{"compound": "Ag₄P₂Sr", "space_group": "R3̄m", "method": "LDA", "formation energy [eV/atom]": -0.31}
{"compound": "C₂N₃Nb₃Zr₂", "space_group": "I4mm", "system": "-3% isotropic strain within the (100) plane", "method": "PET-MAD-S 1.6 (machine-learned potential)", "strain energy E_s [meV per atom]": 28.73, "mean biaxial stress (tension positive) [GPa]": -13.88}
{"compound": "Br₃K₄P₃", "space_group": "Cm", "method": "PBE", "lattice parameter a [angstrom]": 11.61, "unit-cell edge length b [angstrom]": 8.170, "unit cell dimension c [angstrom]": 9.438, "theoretical density [g/cm³]": 1.915, "mean nearest-neighbour distance [angstrom]": 2.825, "lattice angle β of the conventional cell [°]": 108.8}
{"compound": "ferroelectric orthorhombic O₂Zr", "expt.": "O2Zr (P21/c): band gap 5.5 eV", "method": "PBEsol+U", "computed energy gap [eV]": 3.72}
{"compound": "1T-NiTe2", "space_group": "P-3m1", "expt.": "formation enthalpy -21 kcal/mol (298 K)", "method": "LDA", "remark": "doubtful: it includes the strain energy of another functional's geometry", "formation energy [eV/atom]": -0.26}
{"compound": "Ge₂HfO₈Ti", "space_group": "I4̄m2", "method": "LDA", "formation energy [eV/atom]": -2.75}
{"compound": "MoSSeTe₂W", "space_group": "P3m1", "system": "+1.5% biaxial strain in (0001), no Poisson relaxation", "method": "HSE06", "computed energy gap [eV]": 0.73}
{"compound": "BaHf₂O₆Sr", "space_group": "P4/mmm", "system": "+1.6% [100] uniaxial strain", "method": "HSE06@PBE", "computed smallest valence-to-conduction band gap at the same k-point [eV]": 5.665}
{"compound": "C₂GeSi₃", "space_group": "P3m1", "method": "r2SCAN+rVV10+SOC", "remark": "doubtful: it includes the strain energy of another functional's geometry", "formation energy [eV/atom]": 0.06}
{"compound": "orthorhombic CrO₄V", "system": "-1% [001] uniaxial strain", "method": "PBE+U", "net magnetization [μB per atom]": 0.50}
{"compound": "CdHg₂SeTe₂", "space_group": "P3m1", "method": "r2SCAN", "lowest Γ-point phonon frequency excluding acoustic modes (imaginary reported as negative) [cm⁻¹]": 19.92}
{"compound": "Ge₅Si", "space_group": "P2/m", "method": "PBEsol", "formation energy [eV/atom]": 0.01}
{"compound": "As₃O₁₂RbSn₂", "space_group": "R3̄", "method": "PBEsol", "volume [Å^3/atom]": 14.8}
{"compound": "V3MoNi8", "space_group": "C2/m", "system": "+3.6% shear strain between [001] and [010]", "method": "MACE-MPA-0 (machine-learned potential)", "strain energy E_s [meV per atom]": 6.166, "tangential stress [GPa]": 4.662}
{"compound": "BiI", "space_group": "Fm3̄m", "method": "LDA", "density of electronic states g(E) within roughly 0.2 eV on either side of the Fermi level [states/eV per atom]": 0.847, "average v_F [10⁵ m/s]": 10.09}
{"compound": "Ba2RuPbO6", "space_group": "P4/mmm", "method": "SCAN", "density of electronic states g(E) within roughly 0.2 eV on either side of the Fermi level [states/eV per atom]": 0.149, "spin polarization near the Fermi level [%]": -41.53, "largest single-site spin moment (m_max) [μB]": 1.878}